PtRbCsC$_{2}$ (P3m1, No. 156); DFT (PBEsol); shear modulus (Hill average) 16.33 GPa; Young's modulus (Hill average) 42.97 GPa; elastic constant C11 35.99 GPa; elastic constant C12 19.08 GPa; elastic constant C13 10.64 GPa
Al$_{4}$Co$_{4}$NbTaTi$_{2}$ (Cm, No. 8), -3% isotropic strain within the (001) plane; DFT (PBEsol); density of states within about 0.4 eV of the Fermi level 0.614 states/eV per atom; energy relative to the unstrained cell 20.98 meV/atom; mean in-plane stress, positive in tension -7.982 GPa
SnZn$_{3}$S$_{4}$ (Pm$\bar{3}$m, No. 221); HSE06 hybrid DFT; calculated band gap 0.0 eV
C12H4N2S2 (P-1); r2SCAN+D3(BJ); energy of formation 0.2 eV per atom
C$_{8}$H$_{18}$N$_{2}$Te$_{4}$ (C2/m, No. 12), at 2 gigapascals; DD-RSH-CAM; calculated smallest direct gap 1.357 eV
SnWS2Se2 (P-3m1); vdW-DF3-opt1; density of states within about 0.2 eV of the Fermi level 0.269 states/eV per atom
AgO2F (C2221); SCAN+rVV10; calculated band gap 0.0 eV
calcium molybdate (CaMoO$_{4}$) (I4$_{1}$/a, No. 88), at 16 gigapascals; DFT-LDA; mean electron mass 3.16 electron masses
Sn$_{3}$Hf$_{2}$S$_{10}$ (C2/m, No. 12); HSE06+D3(BJ); calculated smallest direct gap 1.787 eV
PtCo$_{6}$Ge$_{4}$ (P3m1, No. 156); PET-OMat-S (machine-learned potential) (remark: without LO-TO splitting); top optical phonon 308 cm⁻¹
Cr$_{2}$Ti$_{2}$HfN$_{5}$ (R3m, No. 160), R3m ordering, 30% unlike pairs; r2SCAN meta-GGA (remark: not the ground state); net moment 0.5 μB per atom
C$_{26}$H$_{10}$N$_{4}$ (P$\bar{1}$, No. 2); r2SCAN+D3(BJ) (remark: without LO-TO splitting); top optical phonon 3205 cm⁻¹
ScGe$_{3}$S$_{6}$H$_{3}$ (R3m, No. 160); r2SCAN meta-GGA; density 2.338 g/cm³; mean distance to the nearest neighbour 1.811 Å; lattice constant a 13.74 Å; lattice constant c 5.968 Å; mean distance from the S site to its first shell of neighbours 1.752 Å
CdZnCe (P$\bar{6}$2m, No. 189); HSE12s (remark: doubtful); net moment 0.4 μB per atom
cadmium tellurate (CdTeO$_{4}$) (Pmn2$_{1}$, No. 31); MACE-MPA-0 (machine-learned potential); bulk modulus 41 GPa
ordered W$_{0.5}$Mo$_{0.5}$O$_{3}$ (P3m1, No. 156), P3m1 ordering, 67% unlike pairs; PET-OMAD-S (machine-learned potential); highest zone-centre vibration of the computed cell 1038 cm⁻¹; energy relative to the R3m order -0.196 meV/atom
SrB$_{2}$S$_{4}$ (I4/m, No. 87); PBEsol+D3; volume 18 Å³ per atom [observed: SrB2S4 (R-3): volume = 21.93 Å³/atom (diffraction)]
NbSrNO$_{2}$ (Ima2, No. 46); WC; volume 13 Å³ per atom
Pb2Cd4Se3Te3 (Cm); HSE06 hybrid DFT; calculated smallest direct gap 1.747 eV
Zn$_{3}$Ni$_{7}$ (C2/m, No. 12); r2SCAN meta-GGA (remark: doubtful: it includes the strain energy of another functional's geometry); energy of formation -0.1 eV per atom
TiZrHfTe$_{6}$ (Cm, No. 8), uniaxial strain ∥ [010]: +2%; r2SCAN+D3(BJ); volume 30 Å³ per atom
half-Heusler TiNiSn (F-43m); DFT (PBEsol) (remark: doubtful); mean electronic relative permittivity 23.57; long-wavelength refractive index (mean over directions) 4.855
RuTi$_{3}$ (Fm$\bar{3}$m, No. 225); HSE06 hybrid DFT (remark: doubtful: the k-mesh, or the interpolation on it, may be too coarse); density of states within about 0.2 eV of the Fermi level 0.519 states/eV per atom; spin polarisation near the Fermi level -3.77 %
Li6UO6 (R-3m); PBEsol+SOC; calculated band gap 1.8 eV